1. RhPtCoRu (P4mm): GGA-PBE (remark: doubtful) net spin moment 0.4 Bohr magnetons per atom
2. Pt3Fe5 (Im-3m), same cell size and shape as Fe5Ni3: GGA-PBE net spin moment 1.9 Bohr magnetons per atom
3. NbTiO4 (I-4m2): GGA-PBE net spin moment 0.1 Bohr magnetons per atom
4. NiPtFe2 (Pmm2), -1.5% (010) biaxial strain: WC net spin moment 1.5 Bohr magnetons per atom
5. Cu2NiCo3 (Cm): GGA-PBEsol net spin moment 0.9 Bohr magnetons per atom
6. iron vanadate (Immm): GGA-PBE net spin moment 0.0 Bohr magnetons per atom
7. spinel CdCr2Se4 (Fd-3m), -2% uniaxial strain along [111]: GGA-PBE net spin moment 0.9 Bohr magnetons per atom; vs observed: unstrained CdCr2Se4 (spinel, Fd-3m): saturation moment per atom = 0.771 μB (4 K)
8. Ni2Fe3 (P4/mmm), +2.4% (001) biaxial strain: GGA-PBE net spin moment 1.9 Bohr magnetons per atom; vs observed: unstrained Fe0.6Ni0.4 (alloy, Fm-3m): saturation moment per atom = 1.78 μB (magnetisation)
9. SnNiLiO4 (Imma): r²SCAN net spin moment 0.1 Bohr magnetons per atom
10. L12 Ni3Mn (Pm-3m): WC net spin moment 1.1 Bohr magnetons per atom; vs observed: saturation moment per atom = 1.1 μB (Cu3Au(L1_2) type, ordered, extrapolated to 0 K, highest reported value)
11. manganese metagermanate (R3c), pressurized to 5 GPa: r²SCAN (remark: not the ground state) net spin moment 1.0 Bohr magnetons per atom
12. Fe3TeO6 (R3): GGA-PBEsol net spin moment 0.4 Bohr magnetons per atom
13. Co3Fe (Pm-3m): BLYP net spin moment 1.9 Bohr magnetons per atom
14. NiMnFe2 (P2/m): GGA-PBE (remark: not the ground state) net spin moment 1.1 Bohr magnetons per atom
15. TiNaNBr (R3m): optB86b-vdW (remark: doubtful: the smearing may have much effect on the result) net spin moment 0.3 Bohr magnetons per atom
16. MnCdTe2 (Cm), -1.5% (001) biaxial strain: PBEsol0 net spin moment 0.0 Bohr magnetons per atom
17. B2 FeCo: GGA-PBE net spin moment 2.3 Bohr magnetons per atom; vs observed: net moment = 2.42 μB/atom (at room temperature, by vibrating sample magnetometry, on an annealed powder)
18. SbVSe4 (P-6m2), under biaxial strain of +2% in the (0001) plane, other dimensions fixed: LDA net spin moment 0.1 Bohr magnetons per atom
19. FeMnBa2O6 (P4/mmm): AM05+U net spin moment 0.7 Bohr magnetons per atom
20. In2Ni9Eu (P4/mbm): PBE+U net spin moment 0.3 Bohr magnetons per atom
21. MnSeO4 (Cmcm), spins alternating (001) planes: GGA-PBE net spin moment 0.0 Bohr magnetons per atom
22. VTiNb2O8 (Cmm2): GGA-PBEsol net spin moment 0.2 Bohr magnetons per atom
23. Mn2Cd4S3Se3 (P3m1): GGA-PBE net spin moment 0.8 Bohr magnetons per atom
24. MnSr2P2O8 (C2/m): PBE+U net spin moment 0.0 Bohr magnetons per atom
25. PtMnSr (Imma): GGA-PBE (remark: not the ground state) net spin moment 1.2 Bohr magnetons per atom
26. vanadium dioxide (P4_2/mnm), same cell size and shape as TaO2: PW91 net spin moment 0.3 Bohr magnetons per atom
27. AlGaFe4B4 (Cmmm): GGA-PBEsol net spin moment 0.5 Bohr magnetons per atom
28. CaMnAsBi (I4/mmm), +4.5% biaxial strain in the (001) plane: LDA net spin moment 0.0 Bohr magnetons per atom
29. PdPtFeMn (P4mm): GGA-PBEsol net spin moment 0.0 Bohr magnetons per atom
30. ScBi2FeO6 (R3), +6.75% shear strain between [11-20] and [0001]: LDA+U (remark: not the ground state) net spin moment 0.5 Bohr magnetons per atom
31. Fe3Co2Ni (P4/mmm), -3.6% biaxial strain in the (001) plane, other dimensions held: GGA-PBEsol net spin moment 2.0 Bohr magnetons per atom
32. CsCuCoF6 (Imma): PBE+U net spin moment 0.6 Bohr magnetons per atom